Computed values

formula; space group; system; method; remark; result; experiment
layer of Ga24In12N36 4 nm thick containing calcium impurities; -; -; HSE06 with charge correction, with the valence edge from PBE+U shifted to HSE06; -; trap energy ET − EV 0.4990 eV; -
CsPt2P2; I4/mmm; -; PBE; -; V/N 25.2 Å³ per atom; -
rhombohedral strontium monouranate; -; -; PBEsol; -; total magnetic moment per atom 0.00 μB per atom; -
Y5IrPt2As2; Cmcm; no spin; r2SCAN+rVV10; -; enthalpy of formation -1.37 eV per atom; -
TiN: the TiN(001) surface with 1 Cl and 2 O added, and 1 N removed, structure 3726cc; -; -; r2SCAN; -; energy relative to the starting structure -0.16 eV; -
Sr3Sn2O7; I4/mmm; (001) face; r2SCAN; -; E_vac − E_VBM 4.69 eV; -
HfRh3B4; P63/m; -; r2SCAN; -; computed E_gap 0.00 eV; -
Ge3SiO8; P3221; -; r2SCAN; -; V/N 13.3 Å³ per atom; -
GeMe3(OMe), 200 °C; -; -; B3LYP-D3(BJ); -; "transition-state energy on oxide 0.61 eV; energy of reaction on the oxide -0.33 eV"; -
RbGaO2; I-42d; -; an optimally tuned hybrid with spin-orbit coupling; -; computed E_gap 6.06 eV; -
WS2 with 10^20.3 niobium dopant atoms per cubic centimetre, synthesized at 1100 °C with the anion share set to 0.7; -; -; r2SCAN; in holes, at the solubility limit; common logarithm of the doping limit per cubic centimetre 20.81; -
NdCoAl4; Pmma; -; r2SCAN; 4f levels left out; computed E_gap 0.00 eV; -
KCu5Te3; P3m1; -; r2SCAN+rVV10; -; enthalpy of formation -0.15 eV per atom; -
Na4V2O7; C2/c; -; r2SCAN; -; V/N 14.8 Å³ per atom; -
bismuth zinc titanate; I4mm; -; r2SCAN+D4; -; "mass per unit volume 7.92 g cm⁻³; E_hull (compound itself excluded from the hull) 50 meV atom⁻¹"; -
AlInP2 on −0.6%-strained Ga3InAs4 (cation first, with Si–Si pairs); -; -; HSE06 with PBE spin-orbit shift and PBE potential alignment; positive if it keeps its carrier in the second material; "offset between the valence band maxima 1.07 eV; conduction band offset (CBO) 0.185 eV"; -
3-fold coordinated fluorine atom in a 2 nm HfO2 dielectric (1 nm SiO2 underlayer, +0.2 V dipole); -; -; r2SCAN (Freysoldt); -; "Eb 0.000 eV; log10 ΔVT [mV] -1.03; log10 of the gate leakage current density in A/cm² -2.03; log10(RTN/µV) 1.76"; -
TiSiSe; I4/mmm; (001) face; r2SCAN+rVV10; -; surface formation energy 0.24 J m⁻²; -
SbOF3; Cmc21; -; HSE06+D3; -; enthalpy of formation -2.00 eV per atom; -
β-dimagnesium diphosphate; -; -; r2SCAN; -; total magnetic moment per atom 0.00 μB per atom; -
orthorhombic palladium monogermanide; -; -; r2SCAN+rVV10; -; V/N 15.9 Å³ per atom; volume 15.75 Å³/atom (diffraction)
LaPdAs; P63/mmc; (10-12) face; r2SCAN; -; surface formation energy 0.99 J m⁻²; -
C15 ZrCo2; Fd-3m; -; r2SCAN; -; enthalpy of formation -0.21 eV per atom; formation enthalpy -107 kJ/mol (298 K, direct synthesis calorimetry)
KPtBr3; P21/c; selenium substituting for bromine (Se_Br); the study of a defect (r2SCAN+rVV10, against HSE06's band edges); -; "defect formation enthalpy at mid-gap EF under the growth conditions most favourable to the defect 0.37 eV; classical barrier for nonradiative carrier capture 1.46 eV"; -